Calculated properties

CaSn2ZnO4 (P4mm) by PBE+D3(BJ) => volume 15 Å³ per atom
PbSnBi₂ (P3m1), -0.75% (0001) biaxial strain by PBE => volume 38 Å³ per atom
cubic perovskite BTO, +2% [001] uniaxial strain by LDA => volume 12 Å³ per atom; vs experimental value: unstrained BaTiO3 (Pm-3m): volume = 13.14 Å³/atom (298 K, diffraction)
Li₂TaPO₆ (R3) by CHGNet 0.3.0+D3(BJ) (machine-learned potential) => volume 9 Å³ per atom
Cd₅BeSe₆ (P-3m1) by PBEsol => volume 21 Å³ per atom
cubic lanthanum cobaltite, under 5 GPa pressure by r2SCAN => volume 11 Å³ per atom; vs experimental value: LaCoO3 (Pm-3m) at ambient pressure: volume = 11.15 Å³/atom (diffraction)
InGa5N6 (Cm), -0.5% biaxial strain in the (001) plane by PBEsol => volume 12 Å³ per atom
HfZrO4 (P-4m2) by PBE => volume 11 Å³ per atom
BePtO3 (Cmcm), at 4 GPa by PET-OMat-S (machine-learned potential) => volume 12 Å³ per atom
ZrWO₅ (Pmm2), under 20 GPa pressure by PBE => volume 12 Å³ per atom
manganese(II) sulfide (P6₃/mmc), -0.8% [11-20] uniaxial strain by PET-OMat-S (machine-learned potential) => volume 15 Å³ per atom; vs experimental value: unstrained MnS (F-43m): volume = 21.95 Å³/atom (diffraction)
cubic aluminum phosphide, +2.25% (001) biaxial strain by GFN1-xTB (tight binding) => volume 22 Å³ per atom
PbSc₂TiO₆ (R32) by LDA => volume 12 Å³ per atom
tetragonal tungsten disilicide (I4/mmm), -2% [001] uniaxial strain by PBEsol => volume 13 Å³ per atom; vs experimental value: unstrained WSi2 (I4/mmm): volume = 13.48 Å³/atom (diffraction)
SiO2 (Pna21), +3.6% uniaxial strain along [010] by PET-OMat-S (machine-learned potential) => volume 16 Å³ per atom; vs experimental value: unstrained SiO2 (P3221): volume = 12.56 Å³/atom (298 K, diffraction)
Pb₂FeNbO₆ (P4/mmm), -2% [001] uniaxial strain by SevenNet-0 (machine-learned potential) (remark: not the ground state) => volume 13 Å³ per atom
2H-gallium antimonide by PET-MAD-S 1.6 (machine-learned potential) => volume 29 Å³ per atom
Mo₄SSeTe₆ (P3m1) by r²SCAN+rVV10 => volume 24 Å³ per atom
TaZr2N3 (I4/mmm) by r2SCAN => volume 12 Å³ per atom
HfTiNb₂C₂N₂ (P3m1), +1% [11-20] uniaxial strain by CHGNet 0.3.0 (machine-learned potential) => volume 11 Å³ per atom
LiBaLaHf₃O₉ (P3m1) by MACE-MPA-0 (machine-learned potential) => volume 14 Å³ per atom
LiAsO2 (R-3m) by MACE-MPA-0 (machine-learned potential) => volume 11 Å³ per atom
hcp niobium (P6₃/mmc) by LDA => volume 18 Å³ per atom; vs experimental value: Nb (Im-3m): volume = 18.56 Å³/atom (diffraction)
K₂CdMnF₆ (P4/mmm) by PBE+U => volume 17 Å³ per atom